Simulation summary

At the PBEsol level, CaO2 [Pna21] (-2% biaxial strain in the (001) plane) shows an energy relative to the unstrained cell of 5.176 meV/atom and a mean in-plane stress, positive in tension of -3.438 GPa.

According to N12, CuKS [Cmcm] (remark: without LO-TO splitting) has a highest zone-center phonon of 253 cm-1.

At the PBEsol level, In5NP2As2 [R3m] (at 2 GPa) (remark: without LO-TO splitting) shows a highest zone-center phonon of 506 cm-1.

According to PBEsol+D3(BJ), 2H-copper aluminum oxide [P63/mmc] ((11-20)-plane biaxial strain: -2.4%) has a mean electronic relative permittivity of 5.688 and a long-wavelength refractive index (mean over directions) of 2.385. When unstrained CuAlO2 (R-3m) is measured, the electronic permittivity is 3.6 (single crystal, along c, refractive index from interference fringes).

At the PBEsol level, CsLiPdF6 [P312] (remark: doubtful) shows a hole mass (harmonic mean over directions) of 5.622 m_e.

According to vdW-DF-cx, Y2SH4 [R-3m] has a calculated band gap of 1.0 eV.

According to r2SCAN+SOC, SrTiSb [I4/mmm] (+0.5% biaxial strain in the (110) plane) has a density of states within about 0.2 eV of the Fermi level of 0.951 states/eV per atom, an energy relative to the unstrained cell of 0.455 meV/atom and a mean in-plane stress, positive in tension of 0.518 GPa.

At the r2SCAN level, NbAg2Cu [P4/mmm] shows a formation energy of 0.5 eV/atom.

At the PBEsol+D3(BJ) level, Cu2ZnIn2Se5 [Cm] shows a calculated band gap of 0.0 eV.

At the PBEsol level, CaRaSe2 [R-3m] shows an electron effective mass of 0.40 m_e.

At the rVV10 level, PbLu2Cl2 [R-3m] shows a calculated band gap of 0.0 eV.

According to PET-OMAD-S (machine-learned potential), CaTa2O6 [C2/m] (remark: without LO-TO splitting) has a highest zone-center phonon of 844 cm-1.

At the r2SCAN level, Nb3TiC2P2 [P3m1] shows a lattice constant a of 3.276 Å, a lattice constant c of 11.51 Å, a density of 6.406 g/cm³ and a mean distance to the nearest neighbour of 2.295 Å.

According to PBEsol, PtRh2Hf [P4/mmm] (remark: without LO-TO splitting) has a highest zone-center phonon of 209 cm-1.

According to PBE0, GaZn3ScS6 [R3m] has a calculated smallest direct gap of 1.325 eV.

According to HSE06, InBaO6I [P312] (remark: without LO-TO splitting) has a highest zone-center phonon of 722 cm-1.